Compound	Symmetry	Case	Functional	Remark	Result	experimental value
SnGe2Si	Cm	-1.5% uniaxial strain along [100]	PET-OMat-S (machine-learned potential)	-	energy relative to the unstrained structure 2.026 meV/atom; uniaxial normal stress (compression negative) -1.646 GPa	-
MnP-type palladium monosilicide	-	biaxial ε_∥ = +3%, (010) plane	GGA-PBEsol	-	DOS near E_F (about ±0.2 eV) 0.292 states/eV per atom; energy relative to the unstrained structure 7.812 meV/atom; mean in-plane stress σ_∥ (positive = tensile) 2.864 GPa	-
ZrSn3S8	-	sheet, -1.2% biaxial strain in its plane	GGA-PBEsol	-	electron affinity (EA) 5.85 eV	-
Pb2SrF6	I4/mmm	-	GGA-PBE	-	calculated density 6.103 g/cm^3; average nearest-neighbor distance 2.356 Å; unit-cell parameter a 4.750 Å; cell length c 14.86 Å; mean distance between the strontium site and the 6 closest atoms 2.391 Å	-
GaBN2	P3m1	-	MACE-MPA-0 (machine-learned potential)	-	ΔH_f -0.43 eV atom⁻¹	-
LuAlO3 (LuAP)	R3c	-	GGA-PBE	-	electron effective mass m* 0.38 m0	-
TaNbSb2	Imm2	-	GGA-PBEsol	-	wavenumber of the lowest-lying optical phonon at the Brillouin zone centre (negative if imaginary) 105.4 cm-1	-
cubic calcium titanate	Pm-3m	-	GW (G₀W₀@PBE)	-	calculated energy gap 3.30 eV	CaTiO3 (Pnma): band gap 3.51 eV (powder, 295 K, UV-vis)
La2Mn3Ir3Ge4	P2/m	-	MACE-MPA-0 (machine-learned potential)	-	wavenumber of the lowest-lying optical phonon at the Brillouin zone centre (negative if imaginary) 46.18 cm-1	-
MgCdZnO3	P3m1	ε = +4.5% along [0001], all other strain components zero	PET-OMAD-S (machine-learned potential)	-	energy relative to the unstrained structure 17.77 meV/atom; uniaxial normal stress (compression negative) 9.445 GPa	-
Ti2PdAg	Pmm2	-	EAM (force field)	-	volume 17.2 Å3/atom	-
GeSi4	R3m	uniaxially strained by -1% along [0001]	Tersoff (force field)	-	volume 20.4 Å3/atom	-
CaCdF4	P4/mmm	-	LDA	-	volume 12.8 Å3/atom	-
PdCo2RuGe2	P-6m2	at 10 GPa	GGA-PBEsol	-	total magnetic moment per atom 0.21 Bohr magnetons per atom	-
rock-salt zirconium nitride	Fm-3m	-	revPBE	-	volume 12.2 Å3/atom	volume 11.99 Å³/atom (diffraction)
Sc2O3	R-3c	-3% uniaxial strain along [1-100]	r²SCAN	-	wavenumber of the lowest-lying optical phonon at the Brillouin zone centre (negative if imaginary) 207.7 cm-1	-
GeSe (germanium selenide)	-	atomically thin sheet, in-plane ε_xx = ε_yy = +3%	HSE06	-	IP 4.97 eV	-
In4TeSeS2	P3m1	0% unlike-species pairs, P3m1 ordering	PET-OMat-S+D3(BJ) (machine-learned potential)	-	ΔE relative to the P3m1 ordered structure (12% unlike pairs) -0.150 meV/atom	-
rock-salt hafnium carbide	-	uniaxially strained by +0.5% along [001]	GGA-PBEsol	-	DOS near E_F (about ±0.2 eV) 0.144 states/eV per atom; energy relative to the unstrained structure 0.396 meV/atom; uniaxial normal stress (compression negative) 2.501 GPa	-
LiBiO3 (lithium bismuthate)	R-3	using the LiNbO3 cell parameters	SevenNet-0+D3(BJ) (machine-learned potential)	without LO-TO splitting	highest optical phonon frequency at Γ 612 cm-1	-
Nb4AsP3	P1	-	AM05	doubtful: it includes the strain energy of another functional's geometry	ΔE relative to the C2 configuration -3.262 meV/atom	-
cubic CsO4Cl	F-43m	biaxial ε_∥ = +0.8%, (001) plane	GGA-PBE	-	calculated density 2.888 g/cm^3; average nearest-neighbor distance 1.788 Å; shortest center-to-vertex distance in the Cs coordination polyhedron 3.397 Å; maximum first-shell bond length around cesium 3.442 Å; lattice strain Δd/d_0 of the (001) planes -0.409 %	unstrained CsO4Cl (orthorhombic, Pnma): density 3.327 g/cm³ (277 K)
CoFeCr4S8	F-43m	-	GGA-PBE	not the ground state; doubtful	calculated energy gap 0.00 eV	-
α′-CoFe	-	biaxial ε_∥ = -2.4%, (001) plane	GGA-PBE	-	calculated energy gap 0.00 eV	unstrained CoFe (phase not stated): band gap 0 eV (metallic, no gap)